{"formula": "SrZn2Sb2", "sg": "No. 164", "xc": "PW91", "remark": "doubtful", "density of states within about 0.2 eV of the Fermi level [states/eV per atom]": 0.038}
{"formula": "Pt (platinum)", "xc": "PET-OMAD-S (machine-learned potential)", "shear modulus (Hill average) [GPa]": 39.67, "Young's modulus (Hill average) [GPa]": 113.3, "elastic constant C11 [GPa]": 296.9, "elastic constant C12 [GPa]": 246.9, "elastic constant C44 [GPa]": 54.09, "highest zone-centre vibration of the computed cell [cm⁻¹]": 195.6, "expt.": "shear modulus = 63 GPa, Young's modulus = 168 GPa (293 K), C11 = 347 GPa (fcc), C12 = 250.7 GPa (fcc, 298 K), C44 = 76.5 GPa (single crystal, 300 K)"}
{"formula": "beta-strontium carbodiimide", "sg": "No. 166", "case": "+1.6% equibiaxial strain in (0001)", "xc": "HSE06@PBE", "calculated band gap [eV]": 4.26}
{"formula": "β-dimagnesium silicide", "case": "+3% [111] uniaxial strain", "xc": "HSEsol", "calculated smallest direct gap [eV]": 2.199, "expt.": "unstrained Mg2Si (Fm-3m): smallest direct gap = 2.17 eV (roughly, at 77 K, by reflectivity)"}
{"formula": "GaP (gallium monophosphide)", "xc": "PBEsol", "volume [Å³ per atom]": 20.1, "expt.": "volume = 20.24 Å³/atom (diffraction)"}
{"formula": "4H hexagonal metallic silver", "xc": "r2SCAN", "resistivity at 300 K [μΩ cm]": 1.9, "expt.": "Ag (Fm-3m): resistivity = 1.59 μΩ cm (bulk)"}
{"formula": "BeH2 (beryllium dihydride)", "sg": "No. 136", "xc": "HSEsol", "calculated band gap [eV]": 4.36}
{"formula": "γ-titanium monoaluminide", "case": "uniaxial strain ∥ [110]: +2%, transverse dimensions constant", "xc": "PET-OMat-S (machine-learned potential)", "energy relative to the unstrained cell [meV/atom]": 3.468, "uniaxial stress, positive in tension [GPa]": 3.250}
{"formula": "InP (indium monophosphide)", "case": "-2.4% [111] uniaxial strain", "xc": "GW (G₀W₀@PBE)", "calculated band gap [eV]": 1.09, "expt.": "unstrained InP (cubic (-43m), F-43m): band gap = 1.35 eV"}
{"formula": "ordered FeSe0.5S1.5", "sg": "No. 6", "xc": "PBEsol", "volume [Å³ per atom]": 13.8}
{"formula": "niningerite (magnesium monosulfide)", "case": "-3% [110] uniaxial strain", "xc": "r2SCAN", "volume [Å³ per atom]": 17.2, "expt.": "unstrained MgS (Fm-3m): volume = 17.61 Å³/atom (diffraction)"}
{"formula": "fluorite-type CoSi2", "sg": "Fm-3m", "case": "-0.75% uniaxial strain along [001]", "xc": "GFN1-xTB (tight binding)", "lowest optical phonon at the zone centre (negative if imaginary) [cm⁻¹]": 304.5}
{"formula": "Nb (columbium)", "case": "external pressure of 6 GPa", "xc": "PET-OMAD-S (machine-learned potential)", "bulk modulus [GPa]": 168, "expt.": "Nb (bcc, Im-3m) at ambient pressure: bulk modulus = 169 GPa"}
{"formula": "ordered HgSe0.25S0.75", "sg": "No. 215", "xc": "PBE0", "calculated band gap [eV]": 0.00}
{"formula": "WC-type molybdenum monophosphide", "case": "external pressure of 2 GPa", "xc": "r2SCAN", "resistivity times mean free path, ρλ (in the basal plane) [10⁻¹⁶ Ω m²]": 13.01, "resistivity times mean free path, ρλ (along c) [10⁻¹⁶ Ω m²]": 9.152}
{"formula": "TiTaNb2C4", "sg": "P4/mmm", "xc": "r2SCAN", "remark": "without LO-TO splitting", "top optical phonon [cm⁻¹]": 604}